DFT results

At the HSE06 hybrid DFT level, titanium tantalum aluminum carbide (Ti$_6$TaAlC$_4$) [P$\bar{6}$m2] shows a formation enthalpy of -0.8 eV/atom.
At the HSE06 hybrid DFT level, Ga3In2S2 [R-3m] (remark: doubtful: it includes the strain energy of another functional's geometry) shows a formation enthalpy of 0.0 eV/atom.
According to MACE-MPA-0 (machine-learned potential), InBiO4 [Cmcm] has a formation enthalpy of -1.1 eV/atom.
According to DFT-LDA, silver aluminum gallium oxide (Ag$_3$AlGa$_2$O$_6$) [C2/m] has a formation enthalpy of -1.8 eV/atom.
At the r2SCAN meta-GGA level, lead tin sulfide (PbSn$_3$S$_4$) [Cmmm] shows a formation enthalpy of -0.5 eV/atom.
According to MS-B86bl, the Ti-Al compound TiAl [P2$_1$/m] has a formation enthalpy of -0.4 eV/atom. Experiment gives TiAl (P4/mmm) a formation enthalpy of -72.7 kJ/mol.
According to DFT (PBEsol), the Y-Au-Ag-Al compound YAuAgAl [F$\bar{4}$3m] has a formation enthalpy of -0.6 eV/atom.
According to DFT (PBEsol), lanthanum zinc nickel oxide (La$_2$ZnNiO$_6$) [R$\bar{3}$] has a formation enthalpy of -2.3 eV/atom.
At the r²SCAN+SOC level, the Hf-Nb-Pt-In compound HfNb$_3$PtIn [P1] (remark: doubtful: it includes the strain energy of another functional's geometry) shows a formation enthalpy of -0.3 eV/atom.
According to rev-vdW-DF2, the Ni-Fe compound Ni$_2$Fe$_3$ [Immm] (remark: doubtful: it includes the strain energy of another functional's geometry) has a formation enthalpy of 0.0 eV/atom.
At the r2SCAN meta-GGA level, Pb$_2$MnO$_2$Cl$_2$ [I4/mmm] (remark: doubtful: it includes the strain energy of another functional's geometry) shows a formation enthalpy of -1.5 eV/atom.
According to DFT-LDA, copper tin oxide (CuSn$_3$O$_4$) [Amm2] (remark: doubtful: it includes the strain energy of another functional's geometry) has a formation enthalpy of -1.3 eV/atom.